Simulation summary

Calculations on VAlO4 in Cmmm (fixed GaVO4 cell) with HSEsol yield a calculated band gap of 1.54 eV. Calculations on Ti2CN in P4/mmm ((001) biaxial strain, ε = +1%) with DFT (PBEsol) yield a (001) out-of-plane strain of -0.391 %. With PBE+D3(BJ), we obtain for GeSnSe3Te in P3m1 a density of states N(E) averaged over approximately EF ± 0.2 eV of 0.360 states/eV per atom. Calculations on MnCr2O4 in I41md (+3% biaxial strain in the (100) plane, other dimensions held) with DFT (PBEsol) (remark: doubtful) yield a strain energy Es of 21.34 meV per atom. With MACE-MPA-0 (machine-learned potential), we obtain for In4AlP2Sb3 in Imm2 (-1% biaxial strain in the (001) plane) a strain energy Es of 1.096 meV per atom and a mean biaxial stress (tension positive) of -0.578 GPa. With DFT (PBEsol), we obtain for AlLaO3 in I4/mcm (pressure: 16 GPa) a V/N of 10.1 Å^3/atom. Experiment gives AlLaO3 (Pm-3m) at ambient pressure a volume of 11.08 Å³/atom (diffraction). With DFT (PBE), we obtain for PtCu3 in Pmmm a V/N of 12.9 Å^3/atom. With DFT (PBEsol), we obtain for an atomically thin sheet of BiSbTe3 (ε_biax = -1% in plane) a calculated band gap of 0.86 eV. With PET-OMat-S+D3(BJ) (machine-learned potential), we obtain for Al4P3As in P-4m2 ((001) biaxial strain, ε = +0.75%) a V/N of 21.0 Å^3/atom. With MACE-MPA-0 (machine-learned potential), we obtain for Hf2PbBaO6 in P4/mmm (remark: without LO-TO splitting) a highest Γ-point phonon frequency of 737 cm^-1. Calculations on W4S7Se in Pm with PET-OMAD-S+D3(BJ) (machine-learned potential) yield a V/N of 16.8 Å^3/atom. With GFN1-xTB (tight binding), we obtain for B6N5Sb in R32 (remark: doubtful: it relaxed to a cell whose proportions differ from the given one's by over 8%) an electron band mass of 1.06 m₀. With DFT (r2SCAN), we obtain for Zr3GeO8 in Pmmm (uniaxial strain ∥ [010]: +2%) an electron band mass of 0.38 m₀. Calculations on InTi2C MAX phase (pressure: 12 GPa) with DFT (PBEsol) yield a density of states N(E) averaged over approximately EF ± 0.2 eV of 0.293 states/eV per atom. With PBE+D3(BJ), we obtain for Ag7In3 in P3m1 (-1.5% biaxial strain in the (0001) plane) (remark: doubtful) a strain energy Es of 3.971 meV per atom. Calculations on TaCrSe4 in Cmmm with DFT (PBEsol) yield a unit-cell edge length a of 8.439 Å, a b of 8.624 Å, a unit cell dimension c of 3.546 Å, a mass density of 7.063 g cm⁻³ and a nearest-neighbor distance averaged over all atoms of 2.469 Å. With DFT (PBE), we obtain for VFeIrGe in F-43m (remark: not the ground state) a density of states N(E) averaged over approximately EF ± 0.2 eV of 0.784 states/eV per atom, an avg. Fermi velocity vF of 1.939 10⁵ m/s and a maximum spin magnetic moment on a single atom of 1.815 Bohr magnetons. Calculations on In2GaAs3 in Imm2 (on the lattice of In2GaSb3) with PBE+D3(BJ) yield a calculated band gap of 0.00 eV. Calculations on AlGaIn2Sb4 in P3m1 ((0001) biaxial strain, ε = +2.4%) with DFT (r2SCAN) yield a strain energy Es of 11.70 meV per atom and a mean biaxial stress (tension positive) of 2.350 GPa. With PET-OMat-S (machine-learned potential), we obtain for TiGa2InSb4 in Pmm2 a V/N of 32.2 Å^3/atom. Calculations on CrTiC2 in R-3m with DFT (PBEsol) yield a unit-cell edge length a of 2.930 Å, a unit cell dimension c of 14.43 Å, a mass density of 5.753 g cm⁻³, a nearest-neighbor distance averaged over all atoms of 2.057 Å, a distance from carbon to the closest atom in its first coordination shell of 2.039 Å and a longest C bond length in the first coordination shell of 2.113 Å. With DFT (PBE), we obtain for Co3Ag in Pm-3m (remark: without LO-TO splitting) a highest Γ-point phonon frequency of 244 cm^-1. With PBE+U, we obtain for FeTl3K2O4 in Ibam a V/N of 28.2 Å^3/atom. Calculations on MnCoPtNi in Pmmm with DFT (PBE) (remark: doubtful) yield an avg. Fermi velocity vF of 2.619 10⁵ m/s. Calculations on GeTi3O8 in C222 (on the lattice of HfTi3O8) with DFT (PBEsol) yield a static εr of 43.8. Calculations on WS3 in Pm-3m (-1.2% biaxial strain in the (111) plane) with PET-OMAD-S (machine-learned potential) yield a lowest zone-center optical phonon frequency (negative if imaginary) of 44.57 cm^-1. With SevenNet-0 (machine-learned potential), we obtain for wurtzite GaSb (uniaxial strain ∥ [11-20]: -1.5%) a lowest zone-center optical phonon frequency (negative if imaginary) of 46.15 cm^-1. With DFT (PBEsol), we obtain for WZ AlAs a bulk elastic modulus of 72 GPa. As measured, AlAs (zincblende, F-43m) has a bulk modulus of 77 GPa. With DFT (PBE), we obtain for RhRu in C2 a density of states N(E) averaged over approximately EF ± 0.2 eV of 0.973 states/eV per atom. With DFT (r2SCAN), we obtain for CdZn2Te3 in Cmc21 a V/N of 30.6 Å^3/atom. Calculations on HfO2 in Pa-3 with GW (G₀W₀@PBE) yield a calculated band gap of 5.43 eV. Measurements on HfO2 (phase not stated) find a band gap of 5.6 eV (approximate, gate dielectric). Calculations on SnCs2Br3I3 in Fmm2 ((001) biaxial strain, ε = +1.5%) with DFT (PBE) yield a V/N of 45.1 Å^3/atom.